## CdI2-type hafnium(IV) selenide, under 1.5 GPa
rev-vdW-DF2 results
frequency of the lowest Γ-point optical mode (negative values denote imaginary frequencies): 98.27 cm-1

## Ba2GeS2Se2 in P2_1/m
DFT-PBEsol results
formation energy per atom: -1.47 eV/atom

## Ga2HgSe2 in R-3m
DFT-PBEsol results
formation energy per atom: -0.39 eV/atom

## IrLiTe2 in P-3m1
MS2 results
formation energy per atom: -0.55 eV/atom

## ZnGa3Ir4 in P4/mmm
DFT-HSE06 results
formation energy per atom: -0.57 eV/atom

## MgCu2SnOSe3 in Cm
MACE-MPA-0 (machine-learned potential) results
volume: 21.2 Å^3/atom

## β1-AlCu3 in Fm-3m, +1.5% [111] uniaxial strain, lateral dimensions fixed
BLYP results
D(E) averaged from about 0.2 eV below to about 0.2 eV above EF: 0.273 states/eV per atom
Fermi-surface average of vF: 11.97 10⁵ m/s
E_strain: 2.350 meV/atom
σ_uniaxial (tensile > 0): 3.586 GPa

## Zn4HgTe4S in I-4
DFT-r2SCAN results
bulk elastic modulus: 52 GPa

## 2H-carborundum in P6_3mc, under uniaxial strain of +1.2% in the [1-100] direction
PBEsol on HSE06 bands with spin–orbit coupling results
300 K electron mobility averaged over x, y and z: 1684 cm²/Vs
average μe perpendicular to the stress direction at T = 300 K: 1842 cm²/Vs
Tr(μh)/3 at T = 300 K: 279.0 cm²/Vs
mean hole mobility transverse to the applied stress at 300 K: 363.9 cm²/Vs
experiment: unstrained SiC (4-layer polytype, P63mc): electron mobility 900 cm²/(V s) (300 K, handbook's upper value for pure samples); unstrained SiC (4H, P63mc): hole mobility 115 cm²/(V s) (298 K)

## Al2In2N3Sb in Pm
DFT-PBEsol results
formation energy per atom: -0.25 eV/atom

## Sn4SSeTe2 in R-3m
DFT-PBEsol results
remark: without LO-TO splitting
highest optical phonon frequency at Γ: 190 cm-1

## orthorhombic lanthanum scandium oxide in Pnma, +0.8% biaxial strain parallel to (001)
RS-DDH results
calculated band gap: 6.31 eV
experiment: unstrained LaScO3 (Pnma): band gap 6.0 eV (onset of optical conductivity)

## Zr5Ta2 in I4/mmm
DFT-r2SCAN results
mass per unit volume: 8.902 g/cm3
mean NN distance: 3.014 angstrom
unit cell dimension a: 3.335 angstrom
lattice constant c: 27.44 angstrom
d_avg (Zr site to first-shell neighbours): 3.211 angstrom

## rutile SnO2 in P42/mnm
DFT-PBEsol results
remark: without LO-TO splitting
highest optical phonon frequency at Γ: 733 cm-1
experiment: highest zone-centre phonon 781 cm⁻¹ (Raman)

## ZnMnBaF6 in P312
DFT-PBEsol results
volume: 15.8 Å^3/atom

## RbCsO2Cl in Cm
SevenNet-0 (machine-learned potential) results
volume: 31.1 Å^3/atom

## D022-Al3Mg
DFT-HSE06 results
calculated band gap: 0.00 eV

## NiCoPt2 in C2/m
DFT-HSE06 results
magnetic moment: 0.90 μ_B/atom

## Pb4SeTe3 in P4/mmm, -3% biaxial strain in the (110) plane
DFT-HSE06 results
calculated band gap: 0.55 eV

## scheelite calcium wolframate, under uniaxial strain of -1.5% in the [001] direction
DFT-HSE06 results
volume: 13.1 Å^3/atom
experiment: unstrained CaWO4 (I41/a): volume 13.03 Å³/atom (diffraction)

## SiBr2Cl in C2/m, under 0.5 GPa
DD-r2SCANH results
calculated direct band gap: 7.155 eV

## Sr3AlO in Pm-3m
DFT-r2SCAN results
mass per unit volume: 3.667 g/cm3
mean NN distance: 2.801 angstrom
unit cell dimension a: 5.174 angstrom
average nearest-neighbor distance at the 12-coordinate Al site: 3.659 angstrom

## Ta3NbAsP3 in Cm
AM05 results
calculated band gap: 0.00 eV

## Nb2Ru in P-3m1
optB88-vdW results
remark: without LO-TO splitting
highest optical phonon frequency at Γ: 241 cm-1

## PbCaSr2Te4 in P2/m, under uniaxial strain of +1% in the [001] direction
MACE-MPA-0 (machine-learned potential) results
frequency of the lowest Γ-point optical mode (negative values denote imaginary frequencies): 42.62 cm-1

## ZnBeIBr3 in P1
HSE06+BSE results
lowest direct exciton binding energy: 1.244 eV
lowest dipole-allowed exciton energy: 4.223 eV
real part of the complex refractive index at 589 nm with excitonic effects: 1.988

## In2ZnS2Te2 in P1
DFT-r2SCAN results
average high-frequency dielectric constant: 7.149
isotropically averaged refractive index n(λ → ∞): 2.674

## CsRbSr2As2 in P4mm
PET-MAD-S 1.6 (machine-learned potential) results
remark: without LO-TO splitting
highest optical phonon frequency at Γ: 157 cm-1

## Cu3Ga2LaO6 in C2/m
MACE-MPA-0+D3(BJ) (machine-learned potential) results
formation energy per atom: -1.71 eV/atom

## Mo2GeSi3 in P4mm
DFT-r2SCAN results
mass per unit volume: 7.008 g/cm3
mean NN distance: 2.593 angstrom
unit cell dimension a: 3.230 angstrom
lattice constant c: 7.919 angstrom
average nearest-neighbor distance at the 12-coordinate Mo site: 2.733 angstrom

## W3N in P6_322
DFT-PBEsol results
remark: without LO-TO splitting
highest optical phonon frequency at Γ: 638 cm-1

## SrMg3 in Fm-3m
vdW-DF results
volume: 29.0 Å^3/atom